Formula	Symmetry	Case	Theory	Remark	Result	experiment
SnSiSSe₃	P3m1, #156	-	rVV10	-	volume 23.8 Å³/atom	-
A15 Nb₃Pt	-	-	SevenNet-0 (machine-learned potential)	-	energy of formation -0.40 eV/atom	-
C₃H₁₂GaN	R3m, #160	-	HSE06+D3	without LO-TO splitting	top optical phonon 3151 cm-1	-
Fe₃GaSi₂	P6/mmm, #191	-0.8% (0001) biaxial strain	DFT-LDA	-	density of states within about 0.4 eV of the Fermi level 0.566 states/eV per atom; largest spin moment on one atom 1.450 μB	-
cubic trivanadium silicide	-	uniaxial strain ∥ [110]: -3%	r²SCAN	-	volume 12.7 Å³/atom	unstrained V3Si (Pm-3n): volume = 13.15 Å³/atom (diffraction)
NiCo₃Si₄	R3, #146	-	r²SCAN	-	density 6.787 g/cm³; mean distance to the nearest neighbour 2.303 Å; lattice constant a 6.211 Å; lattice constant c 7.642 Å; mean distance from the Ni site to its 13 nearest neighbours 2.518 Å	-
K₅RbAu₄BrCl	Imm2, #44	-	r²SCAN	-	mean distance from K to its 8 nearest neighbours 3.409 Å	-
Ti₂TaSi₃	Pmmm, #47	-	r²SCAN	-	volume 14.6 Å³/atom	-
CH₅NO₂	Pc, #7	pressurized to 3 GPa	rVV10	-	volume 7.6 Å³/atom	-
SnPbGe₃Si₃	Pm, #6	+1.6% (001) biaxial strain	GGA-PBEsol	-	lattice constant a 7.284 Å; lattice constant b 4.201 Å; lattice constant c 7.126 Å; density 5.110 g/cm³; mean distance to the nearest neighbour 2.501 Å; shortest distance from Ge to its first shell of neighbours 2.444 Å	-
Bi₄S₅Te	C2/m, #12	-	HSE03	doubtful	hole mass (harmonic mean over directions) 0.366 m_e	-
Cd₂Zn₂S₃Se	Pmm2, #25	-	GGA-PBEsol	doubtful	mean electronic relative permittivity 6.652; mean lattice thermal conductivity at 300 K 9.094 W/(m K); mean lattice thermal conductivity at 300 K with a single isotope of each element 9.433 W/(m K); long-wavelength refractive index (mean over directions) 2.579	-
Sn₂Sb₂Te₅	Cm, #8	-	r²SCAN	-	mean distance from Te to its 4 nearest neighbours 3.084 Å	-
FrAgF₅	C2/m, #12	+1% (010) biaxial strain	r²SCAN	-	lattice constant a 11.34 Å; lattice constant b 4.209 Å; lattice constant c 7.100 Å; density 5.340 g/cm³; mean distance to the nearest neighbour 2.136 Å; shortest distance from F to its first shell of neighbours 1.909 Å	-
HfTiSi	P4/nmm, #129	-	HSE	-	elastic constant C33 313.0 GPa; elastic constant C44 100.8 GPa; Poisson's ratio (Hill average) 0.282	-
Ca₃Al₂As₄	C2/c, #15	-	GGA-PBEsol	-	volume 23.6 Å³/atom	-
zinc indium selenide (ZnIn₂Se₄)	R3m, #160	-	r2SCAN+D3(BJ)	-	density 5.557 g/cm³; mean distance to the nearest neighbour 2.557 Å; lattice constant a 4.038 Å; lattice constant c 38.79 Å; mean distance from the Se site to its first shell of neighbours 2.630 Å	ZnIn2Se4 (defect chalcopyrite, I-4): density = 5.44 g/cm³
MgLi₄P₂	P4₂/mnm, #136	-	PET-OMAD-S (machine-learned potential)	-	lowest optical phonon at the zone centre (negative if imaginary) -49.24 cm⁻¹	-
Ca₄Mg₄SeSTe₆	Pm, #6	-	PET-MAD-S 1.6 (machine-learned potential)	-	shear modulus (Hill average) 8.53 GPa; Young's modulus (Hill average) 23.55 GPa; highest zone-centre vibration of the computed cell 320.9 cm⁻¹; Poisson's ratio (Hill average) 0.380; longitudinal speed of sound in a polycrystal 3.574 km/s; transverse speed of sound in a polycrystal 1.570 km/s	-
SrAs2O6	P-31m	-	r²SCAN	-	static permittivity 9.6	-
ScPd2Ga2	P-3m1	-	GGA-PBEsol	-	volume 17.3 Å³/atom	-
Ga5N2As2Sb	R3m	+2% biaxial strain in the (0001) plane	r²SCAN	without LO-TO splitting	top optical phonon 630 cm-1	-
Fr₆H₂BrCl₃	Cm, #8	-1.5% (100) biaxial strain	HISS	-	calculated smallest direct gap 4.024 eV; energy relative to the unstrained cell 0.958 meV/atom; mean in-plane stress, positive in tension -0.245 GPa	-
GaSiO₃	P3̄1m, #162	-	BEEF-vdW	-	hole mass (harmonic mean over directions) 0.578 m_e; shear modulus (Hill average) 74.70 GPa; Young's modulus (Hill average) 190.1 GPa; elastic constant C11 333.9 GPa; elastic constant C12 93.06 GPa	-